Formula & Symmetry & Case & Theory & Remark & Result & lab value \\
\hline
Pb$_{2}$BiNbO$_{6}$ & P4/mmm, tetragonal & P = 6 GPa & DFT-r2SCAN & - & cell parameter a 4.178 Å; unit cell dimension c 8.337 Å; crystallographic density D$_{x}$ 9.270 g/cm³; average nearest-neighbor distance 2.206 Å; shortest bond length from Pb to its first coordination sphere 2.939 Å; maximum first-shell bond length around lead 2.963 Å & - \\
ordered Ge$_{0.25}$Si$_{0.75}$ & Cm, monoclinic & [001] axis strained uniaxially by +2% & PBE0 & - & calculated E$_{g}$ 1.60 eV & - \\
CdHgTe2 & P3m1 & at 2 GPa & PW91 & without LO-TO splitting & ω$_{max}$(Γ) 154 1/cm & - \\
Hf$_{2}$ZrTiO$_{8}$ & Cm, monoclinic & P = 2 GPa & DFT-r2SCAN & - & maximum first-shell bond length around oxygen 2.186 Å; relative volume variation -1.023 % & - \\
PbGeS$_{2}$ & Pmc2$_{1}$, orthorhombic & [100] axis strained uniaxially by -1.5% & rev-vdW-DF2 & - & E$_{strain}$ 0.877 meV/atom; uniaxial stress σ (positive in tension) -0.775 GPa & - \\
lithium metasilicate & Cmc2$_{1}$, orthorhombic & -3.6% biaxial strain parallel to (001) & DFT-r2SCAN & - & maximum first-shell bond length around oxygen 1.684 Å; out-of-plane strain normal to (001) 2.549 % & - \\
Zr3Si3N8 & P-6 & on the lattice of Ge3Si3N8 & HSE06@PBE & doubtful: a control may not isolate what it is meant to, or may not be quite as described & calculated lowest direct bandgap 2.152 eV & - \\
TlFeO3 & R-3c & -3% biaxial strain in the (10-10) plane, other dimensions held & revTPSS & - & net spin moment 0.56 μB per atom & - \\
antimony triselenide & - & two-dimensional structure & PW91 & - & electron affinity 4.34 eV & - \\
Hg$_{6}$S$_{5}$Se & P-4m2, tetragonal & - & Stillinger-Weber (force field) & - & arithmetic mean of the Voigt and Reuss shear moduli 23.14 GPa; E$_{VRH}$ 62.08 GPa; elastic stiffness constant C$_{11}$ 99.19 GPa; elastic stiffness constant C$_{12}$ 43.04 GPa; elastic stiffness constant C$_{13}$ 53.68 GPa; elastic stiffness constant C$_{33}$ 88.23 GPa & - \\
germanium(II) oxide & P4/nmm, tetragonal & - & rVV10 & - & crystallographic density D$_{x}$ 4.896 g/cm³; average nearest-neighbor distance 2.105 Å; cell parameter a 3.654 Å; unit cell dimension c 4.503 Å; ⟨d$_{NN}$⟩ (Ge site, 4-fold coordination) 2.105 Å & - \\
TiMoN & I-4m2 & - & DFT-r2SCAN & - & DOS near E$_{F}$ (about ±0.4 eV) 0.553 states/eV per atom & - \\
InGa$_{2}$AlAs$_{4}$ & Pm, monoclinic & - & DFT-PBE & - & V/N 25.1 Å³/atom & - \\
ZrVN2 & P-6m2 & - & r²SCAN+rVV10 & - & DOS near E$_{F}$ (about ±0.2 eV) 0.482 states/eV per atom & - \\
GaAl$_{2}$N$_{3}$ & P3m1, trigonal & +0.75% biaxial strain parallel to (10-10) & GLLB-SC & - & effective mass of electrons 0.27 m_e & - \\
TiCrTe2 & P-3m1 & - & MACE-MPA-0 (machine-learned potential) & doubtful: it relaxed to a cell whose proportions differ from the given one's by over 8% & V/N 22.7 Å³/atom & - \\
spinel iron(II) chromite & - & - & DFT-r2SCAN & - & V/N 10.4 Å³/atom & volume = 10.50 Å³/atom (diffraction) \\
Na$_{2}$CdF$_{2}$Cl$_{2}$ & P4/mmm, tetragonal & - & PBE0 & - & calculated E$_{g}$ 5.19 eV & - \\
BaPbSn2O6 & Amm2 & - & MACE-MPA-0 (machine-learned potential) & - & lowest optical-branch frequency at the BZ center (negative for an imaginary mode) 35.17 1/cm & - \\
zinc-blende boron phosphide & F-43m, cubic & -4.5% biaxial strain parallel to (111) & DFT-PBE & - & calculated E$_{g}$ 0.65 eV & unstrained BP (F-43m): band gap = 2.1 eV \\
AgAl$_{3}$ & P6$_{3}$/mmc, hexagonal & - & rSCAN & - & DOS near E$_{F}$ (about ±0.2 eV) 0.435 states/eV per atom & - \\
CsK$_{2}$Mn$_{2}$F$_{9}$ & P-62c, hexagonal & - & PBE+U & - & ΔH$_{f}$ -2.86 eV/atom & - \\
CoCu$_{3}$In$_{4}$ & P3m1, trigonal & - & DFT-PBE & - & V/N 18.9 Å³/atom & - \\
B2 LaMg & - & -0.5% biaxial strain parallel to (110) & DFT-PBE & - & DOS near E$_{F}$ (about ±0.2 eV) 1.039 states/eV per atom; mean magnitude of the group velocity on the Fermi surface 3.473 10⁵ m/s; E$_{strain}$ 0.402 meV/atom; mean in-plane stress (negative in compression) -0.403 GPa & - \\
In$_{2}$NAs & P3m1, trigonal & +1% biaxial strain parallel to (0001) & MACE-MPA-0 (machine-learned potential) & - & E$_{strain}$ 1.626 meV/atom; mean in-plane stress (negative in compression) 1.185 GPa & - \\
platinum diselenide & - & two-dimensional structure & DFT-PBE & - & average two-dimensional elastic modulus E$_{2D}$ 66.76 N/m & - \\
ordered ZnSe$_{0.5}$Te$_{0.5}$ & P3m1, trigonal & - & DFT-PBEsol & - & cell parameter a 4.127 Å; unit cell dimension c 6.784 Å; crystallographic density D$_{x}$ 5.599 g/cm³; average nearest-neighbor distance 2.487 Å; shortest bond length from Zn to its first coordination sphere 2.439 Å; maximum first-shell bond length around zinc 2.624 Å & - \\
KCuH$_{3}$ & I4/mcm, tetragonal & biaxially strained by +3% in the (001) plane, cell otherwise fixed & PET-OMAD-S (machine-learned potential) & - & E$_{strain}$ 3.499 meV/atom; mean in-plane stress (negative in compression) 1.558 GPa & - \\
WNi2Al & Fm-3m & at 8 GPa & DFT-PBEsol & without LO-TO splitting & ω$_{max}$(Γ) 330 1/cm & - \\
Cs$_{2}$CdHgCl$_{6}$ & Fm-3m, cubic & - & DFT-PBE & doubtful & hole effective mass (harmonic mean over directions) 0.590 m_e & - \\
SrYZnTaO$_{6}$ & F-43m, cubic & - & HSE06@PBE & - & calculated E$_{g}$ 4.78 eV & - \\
B6N5As & R32 & at 1.5 GPa & GFN1-xTB (tight binding) & - & hole effective mass (harmonic mean over directions) 0.664 m_e & - \\